formula, symmetry, case, functional, remark, result, measured
Ba₂ScO₃Cl, P4/nmm, -, DFT-r2SCAN, -, volumetric mass density 5.095 g/cc; ⟨d_NN⟩ 2.380 Å; lattice parameter a 4.201 Å; unit-cell edge length c 14.89 Å; avg. 1NN shell distance (Ba site) 2.699 Å, -
Mg₂Zn₅S₅Te₂, R3m, -, DFT-HSE06, -, effective mass of electrons 0.20 mₑ, -
BeCd₃S₄, P4̄3m, "(001) biaxial strain, ε = +1%", DFT-PBEsol, -, static dielectric constant κ 9.5, -
HfNbC₂, Pmmn, -, DFT-HSE06, -, calculated bandgap 0.00 eV, -
Ba₁₀CaLa, I4/mmm, "(100) biaxial strain, ε = -1%", DFT-PBEsol, -, density of states within about 0.4 eV of the Fermi energy 1.486 states/eV per atom; ΔE vs. the undeformed cell 0.875 meV atom⁻¹; average of the two in-plane principal stresses (tension taken as positive) -0.264 GPa, -
Heusler LiPd₂Si, -, -, MS1, -, density of states within about 0.2 eV of the Fermi energy 0.415 states/eV per atom; avg. Fermi velocity v_F 7.648 10⁵ m/s, -
ordered Cd₀.₅Zn₀.₅S₀.₅Se₀.₅, P4̄m2, -, r2SCAN+D4, -, calculated lowest direct bandgap 1.523 eV, "Cd0.5Zn0.5S0.5Se0.5 (wurtzite, P63mc): band gap = 2.43 eV (film, 300 K, optical transmission)"
Bi₂Sb₄O₈Te, P1̄, -, DFT-PBEsol, -, Debye temperature derived from elastic moduli 202.0 K, -
BeTe, F-43m, -, AFQMC, -, bulk modulus B_0 62 GPa, bulk modulus = 66.8 GPa
NbMoSi₂, Imm2, -, PET-OMat-S (machine-learned potential), -, lowest zone-center optical phonon frequency (negative if imaginary) 153.7 cm⁻¹, -
ordered BeCdZn₀.₅Hg₀.₅S₃, Cm, -, DD-r2SCANH, -, calculated bandgap 2.80 eV, -
Hf₂MoAu, Fm3̄m, -, DFT-PBEsol, without LO-TO splitting, ω_max(Γ) 179 cm⁻¹, -
NbRhGe, F-43m, -, DFT-r2SCAN, -, lattice parameter a 5.941 Å; volumetric mass density 8.504 g/cc; ⟨d_NN⟩ 2.572 Å; smallest first-neighbour distance of germanium 2.572 Å; distance from Ge to its farthest first-shell neighbor 2.572 Å, -
Li₂ScGaS₄, I4̄, -, DFT-r2SCAN, -, lowest zone-center optical phonon frequency (negative if imaginary) 114.8 cm⁻¹; mean electronic dielectric constant ε_∞ 4.478; isotropically averaged refractive index n(λ → ∞) 2.116; birefringence Δn (n_e − n_o) 0.066, -
ScZrRuCo, P4mm, -, optPBE-vdW, without LO-TO splitting, ω_max(Γ) 296 cm⁻¹, -
Ga₃AlN₃As, Pm, "(001) biaxial strain, ε = +2.4%", DFT-PBEsol, without LO-TO splitting, ω_max(Γ) 585 cm⁻¹, -